DFT results

We ran optB88-vdW on cubic perovskite lanthanum gallium oxide and found that its ν (Hill average) is 0.250, its polycrystalline longitudinal sound velocity is 6.777 km/s, its transverse sound velocity v_t of the polycrystalline aggregate is 3.913 km/s and its Debye characteristic temperature from elastic data is 563.9 K.
We ran PET-OMat-S (machine-learned potential) on Li2NiTiS4 [P2/m] (+2% uniaxial strain along [001], other dimensions held) and found that its strain-induced change in total energy is 1.610 meV atom⁻¹ and its tension-positive uniaxial stress is 1.584 GPa.
When monoclinic GaScN2 (gallium scandium nitride) [C2/m, No. 12] is calculated with revPBE, the volume is 10.9 A^3/atom.
We ran HSEsol on pyrochlore ytterbium dititanate (remark: 4f levels left out) and found that its theoretical lowest direct bandgap is 4.172 eV.
We ran PBEsol on cubic BaLaFe2O6 (barium lanthanum iron oxide) [Fm-3m, No. 225] (FM) and found that its average DOS within approximately ±0.2 eV of the Fermi level is 0.335 states/eV per atom, its near-E_F spin polarization is -44.43 % and its largest on-site spin moment is 2.796 μ_B.
We ran PBE on ZrTiO4 [C2/m] and found that its average electron effective mass is 0.80 m_0.
We ran PBE on tetragonal MgZnO2 (magnesium zinc oxide) [P4/mmm, No. 123] (-1.5% equibiaxial strain in (100)) and found that its lowest zone-center optical phonon frequency (negative if imaginary) is 178.1 cm⁻¹ and its average ε_∞ is 4.250.
When hexagonal TiN (titanium mononitride) [P6_3/mmc, No. 194] is calculated with PBEsol, the volume is 9.6 A^3/atom. Experimentally, TiN (Fm-3m) has a volume of 9.49 Å³/atom (diffraction).
When CoAl2O4 [Fd-3m] (-1.2% uniaxial strain along [110]) is calculated with LDA (remark: doubtful), the average electron effective mass is 2.20 m_0.
When GaAs (gallium(III) arsenide) (uniaxially strained by +2% along [111]) is calculated with r²SCAN, the theoretical lowest direct bandgap is 0.778 eV. In experiments on unstrained GaAs (sphalerite, F-43m), the band gap is 1.43 eV (at Γ).
We ran PBEsol on rhombohedral Mo2N (dimolybdenum nitride) [R-3m, No. 166] (+3.38% shear, axes [0001] and [1-100]) and found that its mean nearest-neighbour (NN) spacing is 2.114 Å, its minimum distance from N to its nearest neighbors is 2.114 Å and its longest center-to-vertex distance in the N coordination polyhedron is 2.131 Å.
When tetragonal BaFeSn2O6 (barium iron tin oxide) [P4/mmm, No. 123] is calculated with PBEsol, the formation energy from the elements is -1.48 eV per atom.
When PbZrSe3 [P4mm] (on the lattice of PbZrS3) is calculated with PBE, the theoretical band-gap energy is 0.35 eV.
When marcasite-type ruthenium diphosphide [Pnnm, No. 58] is calculated with PBEsol, the Debye characteristic temperature from elastic data is 655.9 K.
We ran PBE on cubic Mg3CdF8 (magnesium cadmium fluoride) [Pm-3m, No. 221] and found that its formation energy from the elements is -3.05 eV per atom.
We ran PBEsol on Hf2Au [I4/mmm] and found that its lowest zone-center optical phonon frequency (negative if imaginary) is 94.85 cm⁻¹.
We ran PBE+D3(BJ) on trigonal ZrHfSSe3 [P3m1, No. 156] (-1.5% equibiaxial strain in (0001)) and found that its strain-induced change in total energy is 5.070 meV atom⁻¹ and its average in-plane normal stress (+ tensile, − compressive) is -2.266 GPa.
We ran GW (G₀W₀@LDA) on Hf2SSe3 [P3m1] (+2% biaxial strain in the (0001) plane) and found that its theoretical lowest direct bandgap is 1.946 eV. Experimentally, unstrained Hf2SSe3 (alloy, P-3m1) has a band gap of 1.35 eV (300 K, optical absorption edge).
We ran PBEsol on tetragonal BaSrTi2O6 (BST 50/50) [P4/mmm, No. 123] (uniaxially strained by -0.8% along [110]) and found that its mean transverse strain ε_trans is 0.190 %.
We ran SCAN on rock-salt zirconium monocarbide [Fm-3m, No. 225] and found that its average DOS within approximately ±0.2 eV of the Fermi level is 0.136 states/eV per atom, its direction-averaged Drude plasma frequency is 3.243 eV and its (ρλ)_avg over directions is 31.84 10⁻¹⁶ Ω m².
We ran optB88-vdW on MnCoNi2 [F-43m] and found that its theoretical band-gap energy is 0.00 eV.
We ran PBE on a sheet of CdMnCl4 (cadmium manganese chloride) (+2% in-plane uniaxial strain perpendicular to the shortest lattice vector, other dimensions fixed) and found that its electron affinity (EA) is 4.27 eV.
When tetragonal LaHgAl3 intermetallic [I4mm, No. 107] is calculated with PET-MAD-S 1.6 (machine-learned potential), the formation energy from the elements is -0.46 eV per atom.
We ran PBE on monoclinic GeSiO4 [C2, No. 5] and found that its volume is 16.1 A^3/atom.